DFT results

Compound & Symmetry & System & Functional & Remark & Result & measured \\
\hline
BaAlBr6 & Fm-3m, no. 225 & at 6 GPa & DFT-PBEsol & - & N(E) within ~0.2 eV of E_F 0.942 states/eV per atom & - \\
Ca2RuO4 & Cmce & at 8 GPa & DFT (r2SCAN) & - & N(E) within ~0.4 eV of E_F 0.209 states/eV per atom; spin polarization near the Fermi level -65.43 %; maximum site-projected spin moment 1.436 μB & Ca2RuO4 (S-Pbca (insulating)) at ambient pressure: ordered moment = 1.3 μB (for Ru, neutron powder diffraction) \\
InScN2 & P3m1, no. 156 & - & hybrid DFT (HSE06) & - & calculated energy gap 1.8 eV & - \\
AuPd4NiSn2 & Amm2 & - & DFT (r2SCAN) & - & N(E) within ~0.2 eV of E_F 0.419 states/eV per atom & - \\
Ba2Pd2Ag & C2/c & - & HSE12 & - & N(E) within ~0.2 eV of E_F 0.325 states/eV per atom & - \\
SrY3Mg4 & P4/mmm, no. 123 & keeping the SrCa3Mg4 lattice & PET-OMat-S (machine-learned potential) & - & incompressibility 25 GPa & - \\
CoNb & Pm-3m, no. 221 & keeping the CoV lattice & DFT (r2SCAN) & - & avg. NN distance r_NN 2.502 angstrom; average distance from the Nb site to its 8 nearest neighbors 2.502 angstrom & - \\
Mg2ZrGeO6 & R3 & - & AM05 & - & formation energy -2.6 eV/atom & - \\
calcium scandium oxide (CaSc2O4) & Pnma, no. 62 & +3% [010] uniaxial strain & DFT (r2SCAN) & - & conduction-band effective mass 1.03 m_e & - \\
Sr9Cd4Bi9 & Pbam, no. 55 & - & DFT (r2SCAN) & - & maximum first-shell Cd–neighbour separation r_max 3.791 angstrom & - \\
B2PAs & I-42d, no. 122 & +1.6% strain along the [001] axis, no transverse cell relaxation & PET-MAD-S 1.6 (machine-learned potential) & - & ΔE vs. the undeformed cell 2.846 meV atom⁻¹; uniaxial stress σ (positive in tension) 4.517 GPa & - \\
Fe2CoAlC & P4/mmm, no. 123 & at 6 GPa & DFT (LDA) & - & N(E) within ~0.2 eV of E_F 0.930 states/eV per atom; spin polarization near the Fermi level -6.64 %; maximum site-projected spin moment 0.133 μB & - \\
PbCd2Se2Te & P3m1 & - & DFT-PBEsol & - & N(E) within ~0.2 eV of E_F 0.091 states/eV per atom & - \\
MnC18N5H16O4 & P-1, no. 2 & - & hybrid DFT (HSE06) & doubtful & hole conductivity effective mass (directional harmonic mean) 1.810 m_e & - \\
NaBe4Sb3 & R-3m, no. 166 & - & SCAN & doubtful: it includes the strain energy of another functional's geometry & formation energy 0.1 eV/atom & - \\
K2Ag2TiSe4 & C222, no. 21 & - & B3PW91 & - & calculated energy gap 2.6 eV & - \\
RuPd2NiSi4 & Pm, no. 6 & +1% strain along the [010] axis, no transverse cell relaxation & hybrid DFT (HSE06) & - & N(E) within ~0.2 eV of E_F 0.146 states/eV per atom & - \\
α-dimagnesium tricarbide & - & at 12 GPa & DFT (r2SCAN) & - & E_onset (α = 10 μm⁻¹) 3.386 eV; optical reflectivity at a wavelength of 589 nm 20.66 %; refractive index at 589 nm 2.667; extinction coefficient κ (λ = 589 nm) 0.000; refractive index at 193 nm 1.021; extinction coefficient κ (λ = 193 nm) 1.012 & - \\
Zn3PdGa2Al3 & P-62m, no. 189 & - & optB88-vdW & doubtful & N(E) within ~0.2 eV of E_F 0.382 states/eV per atom & - \\
Hf4SeS3Te4 & Cm, no. 8 & - & r2SCAN+D3(BJ) & - & formation energy -1.4 eV/atom & - \\
ZnSi2O5 & C2/c, no. 15 & - & DFT (r2SCAN) & - & average distance from the Si site to the atoms in its nearest-neighbour shell 1.721 angstrom & - \\
Sc4Mn4PbSi3 & I4mm & spins ferromagnetic & DFT-PBEsol & - & N(E) within ~0.4 eV of E_F 0.778 states/eV per atom; spin polarization near the Fermi level -14.49 %; maximum site-projected spin moment 2.095 μB & - \\
C10H8I2N2Pt & C2/c & at 4 GPa & r2SCAN+D3(BJ) & doubtful & conduction-band effective mass 2.51 m_e & - \\
Al3P2As & Immm & - & DFT-PBEsol & - & atomic volume 17 Å3/atom & - \\